DFT results

## tetragonal Al₃PSb₂ in I4̄m2, tetragonal, [001], [100] shear strain component = +2.25%
DFT-PBEsol results
computed direct band gap: 0.743 eV

## marcasite FeS₂, at 5 GPa
GW (G₀W₀@LDA) results
computed direct band gap: 1.200 eV

## antifluorite Mg₂Ge
hybrid DFT (HSE06) results
computed direct band gap: 1.772 eV
observed: smallest direct gap = 1.64 eV (antifluorite, E0 transition at k = 0, tentative assignment, electroreflectance)

## half-Heusler ScAuSn in F-43m
HSEsol results
computed direct band gap: 1.804 eV

## zinc-blende InP in F4̄3m, cubic, biaxially strained by +1.5% in the (111) plane, cell otherwise fixed
DFT-PBEsol results
computed direct band gap: 0.338 eV
observed: unstrained InP (F-43m): band gap = 1.34 eV (298 K)

## cubic GaP in F4̄3m, cubic, in the unit cell of GaAs
HSEsol results
computed direct band gap: 1.722 eV
observed: unstrained GaP (F-43m): smallest direct gap = 2.78 eV (E0 end point of the alloy series)

## half-Heusler PtHfGe
GW (G₀W₀@PBE) results
computed direct band gap: 1.709 eV

## tetragonal Al₂InPAs₂ in I4̄m2, tetragonal, biaxially strained by +1.5% in the (001) plane, cell otherwise fixed
DFT (r2SCAN) results
computed direct band gap: 1.609 eV

## GaAl2NP2 in P3m1, -2.25% biaxial strain in the (0001) plane
rSCAN results
computed direct band gap: 0.420 eV

## rock-salt SrSe in Fm3̄m, cubic
HSE06@PBE results
computed direct band gap: 3.724 eV
observed: smallest direct gap = 4.47 eV (NaCl type, single crystal, 2 K, direct gap at X point)

## cubic LaI₃ in Fm3̄m, cubic
hybrid DFT (HSE06) results
computed direct band gap: 2.416 eV

## Li3As in Fm-3m, on the lattice of Li3Sb
PBE0 results
computed direct band gap: 2.692 eV